Computed values

GGA-PBEsol predicts that Ti3Al2 (#166) (remark: without LO-TO splitting) has a top zone-centre optical mode of 348 cm⁻¹. r²SCAN gives SrMgCu2Cd2 (#164) a wavenumber of the lowest-lying optical phonon at the Brillouin zone centre (negative if imaginary) of 62.17 cm⁻¹. Measurements on ScVO4 (I41/amd) find an optical gap of 3.49 eV (77 K, lowest band of the luminescence excitation spectrum). DFT-LDA predicts that zircon-type ScVO4 has a calculated band gap of 2.51 eV. r²SCAN+SOC gives TiCrRu5Ir (#38) a near-Fermi-level density of states (DOS, window half-width ≈ 0.2 eV) of 0.979 states/eV per atom. AM05 predicts that MgY2O4 (#227) has a mean clamped-ion dielectric constant of 3.709, a directionally averaged long-wavelength refractive index of 1.926 and a Δn (n_e − n_o) of 0.000. HSE predicts that ZrInSi2 (#123) (remark: without LO-TO splitting) has a top zone-centre optical mode of 245 cm⁻¹. HSE12 gives In2GaAs2Sb (#156) (-1.6% [0001] uniaxial strain) a calculated band gap of 0.00 eV. When unstrained CoB (Pnma) is measured, the volume is 7.86 Å³/atom (diffraction). HSE predicts that CoB (#62) (biaxial ε_∥ = +1.6%, (001) plane) has a volume per atom of 7.6 Å³ per atom. HSE03 gives Zr3ZnIn2 (#123) a near-Fermi-level density of states (DOS, window half-width ≈ 0.4 eV) of 0.620 states/eV per atom. PET-OMAD-S (machine-learned potential) gives TaRh2Al (#123) a bulk modulus B_0 of 214 GPa. r²SCAN predicts that W2Ru3Al3 (Amm2) has a crystallographic density D_x of 10.87 g/cc, an average distance from each atom to its closest neighbor of 2.606 angstrom, a cell length a of 4.489 angstrom, a lattice constant b of 5.650 angstrom, a unit cell dimension c of 9.057 angstrom and a mean Al-site bond distance (CN = 12) of 2.725 angstrom. r²SCAN predicts that GaAlN2 (R3m) has an ε_s of 8.9.